DFT results

## RuOsGe₃ (P4̄c2)
r2SCAN+rVV10 results
remark: without LO-TO splitting
top optical phonon: 327 cm-1

## cadmium selenocyanate (Cd(SeCN)₂) (C2/m)
r2SCAN results
remark: without LO-TO splitting
top optical phonon: 2178 cm-1

## BiTiSbO₆ (P3̄1c)
r2SCAN results
remark: without LO-TO splitting
top optical phonon: 692 cm-1

## K2NiF4-type rubidium tetrafluorozincate
r2SCAN results
remark: without LO-TO splitting
top optical phonon: 372 cm-1

## gallium germanium telluride (GaGeTe) (R3̄m)
r2SCAN+rVV10 results
remark: without LO-TO splitting
top optical phonon: 296 cm-1
expt.: highest zone-centre phonon 296 cm⁻¹ (alpha, trigonal layered, 300 K, Raman scattering)

## HoOI (P4/nmm)
r2SCAN+D4 results
remark: without LO-TO splitting
top optical phonon: 532 cm-1

## ZrF4 (P42/m)
r2SCAN results
remark: without LO-TO splitting
top optical phonon: 631 cm-1

## CuC₄N₃ (Ima2)
r2SCAN+D4 results
remark: without LO-TO splitting
top optical phonon: 2295 cm-1

## hexagonal cadmium(II) telluride
r2SCAN results
remark: without LO-TO splitting
top optical phonon: 142 cm-1
expt.: CdTe (F-43m): highest zone-centre phonon 141 cm⁻¹ (Raman scattering)

## Au₂BrF (Cmm2)
r2SCAN+rVV10 results
remark: without LO-TO splitting
top optical phonon: 398 cm-1

## zirconium chloride (ZrCl₄) (P2/c)
r2SCAN+D4 results
remark: without LO-TO splitting
top optical phonon: 406 cm-1

## disodium sulfate (Na₂SO₄) (P3̄m1)
r2SCAN+rVV10 results
remark: without LO-TO splitting
top optical phonon: 1239 cm-1
expt.: Na2SO4 (thenardite, Fddd): highest zone-centre phonon 1154 cm⁻¹ (Raman spectroscopy)